DFT results

Cu<sub>3</sub>F<sub>12</sub>FeK<sub>2</sub> (P-1) by r²SCAN+U => magnetisation μ<sub>0M</sub> 0.14 T
CaO<sub>5</sub>SnV (C2/c) by r²SCAN+U => electron mass parallel to the b-axis 2.5 m_e, effective electron mass in the a direction 5.5 m_e
AgCoPd<sub>2</sub> (P4/mmm) by r2SCAN => total magnetic moment per atom 0.0 μB per atom
C3H9Cl3GaOP (Cc) by r²SCAN+rVV10 shifted to the HSE06 gap => n<sub>∞</sub> 1.61, optical permittivity ε<sub>opt</sub> 2.58, real part of the complex refractive index at 589 nm 1.62, zero-frequency electronic birefringence Δn(0) 0.031, birefringence at a wavelength of 589 nm 0.033, Abbe value 54
CsHO<sub>10</sub>P<sub>3</sub>V (C2/c) by r²SCAN+U => MFA critical temperature T<sub>c</sub> 2.1 K, θ<sub>CW</sub> -2.6 K, magnon bandwidth 0.60 meV, maximum magnon velocity 0.40 km s⁻¹, magnon velocity (minimum) 0.05 km s⁻¹
AgBr<sub>6</sub>Se<sub>2</sub> (P-1) by HSE06 => calculated minimum direct band gap 0.89 eV
CCeSi<sub>2</sub>W<sub>2</sub> (P4/mmm) by r2SCAN => nearest-neighbour W–C distance 2.11 Å, first-neighbor distance r(Si–Si) 2.37 Å, nearest-neighbour Ce–C distance 2.69 Å
In<sub>6</sub>MgNiSr<sub>2</sub> (P-3m1) by r2SCAN => formation energy -0.4 eV atom⁻¹
SrCo<sub>2</sub>V<sub>2</sub>O<sub>8</sub> (strontium cobalt vanadate) (I4<sub>1</sub>cd) by r²SCAN+U => energy above the convex hull 0.0 meV atom⁻¹, volumetric mass density 4.55 g/cm^3
AuPt<sub>8</sub>Y<sub>3</sub> (R3m) by r2SCAN => σ<sub>abs</sub>/V for a small spherical nanoparticle in water at λ = 400–700 nm 13 μm²/μm³, σ<sub>abs</sub>/V for a small spherical nanoparticle in water at λ = 700–1350 nm 5.3 μm²/μm³
SeTeW (P-3m1) by HSE06 => calculated energy band gap 0.8 eV
GaLaNi<sub>3</sub>Pd (P2/m) by r2SCAN => interband contribution to ε<sub>2</sub> at 3 eV 10, interband contribution to ε<sub>2</sub> at 5 eV 6.3
NiAu6Zn12 (R-3m) by r2SCAN => real permittivity ε′ at 633 nm -14, absorptive part ε<sub>2</sub> of the complex permittivity for 633 nm light 33
MoFeCo6 (P4/mmm) by r2SCAN => CIELAB lightness L* 85, color coordinate a* 0.00, colour coordinate b* 3, chroma C* 3
Tl2CuHgBr6 (C2/m) by r²SCAN+rVV10 => magnitude of the spin contribution to the copper magnetic moment in the presence of SOC 0.45 μ_B
SrAgSb (P63/mmc) by r²SCAN+rVV10 => atomic volume 28 Å^3/atom; vs measured: volume = 27.93 Å³/atom (diffraction)